DFT results

AM05 run on RhGe (Pnma) (remark: doubtful: it includes the strain energy of another functional's geometry) finished: E_f = -0.57 eV per atom [observed: formation enthalpy -110 kJ/mol (by direct synthesis calorimetry)]
PET-OMat-S (machine-learned potential) run on In4Al3GaP4As4 (P1) finished: V/N = 24.9 A^3/atom
DFT (LDA) run on ordered WS₁.₂₅Se₀.₇₅ (P3m1) finished: calculated largest spacing between adjacent energy levels near the Fermi level = 0.750 eV, calculated occupied-unoccupied gap = 0.750 eV
SevenNet-l3i5 (machine-learned potential) run on Pd2TeSe3 (P21) (remark: without LO-TO splitting) finished: maximum zone-center phonon frequency (no LO-TO splitting) = 219 1/cm
DFT-PBEsol run on K₂PdBr₄ (P4/mmm), point defect Cu_Pd, Cu doping level: 16.7% finished: a-axis length = 7.326 angstrom, unit-cell edge length c = 4.263 angstrom, mean distance between the dopant and its 4 nearest neighbours = 2.407 angstrom, lattice volume change on a per-atom basis = -0.218 %
DFT-PBEsol run on ordered Sn₀.₅Ge₀.₂₅Si₀.₂₅O₂ (Cmm2), neutral point defect v_Sn (site 1 of 2), supercell size: 24 atoms finished: mean outward relaxation of the nearest neighbours around the defect = 0.062 angstrom, largest host-atom relaxation distance = 0.116 angstrom
r2SCAN+SOC run on Au₂CuSn₃ (R3̄c), (112̄0) slab, film thickness 11.1 Å (remark: doubtful) finished: DOS within ~0.2 eV of E_F = 0.451 states/eV per atom
DFT-PBE run on W2Mo5 (C2/m), Ta substituting for Mo (site 3 of 3), 1 in 20 finished: DOS within ~0.4 eV of E_F = 0.565 states/eV per atom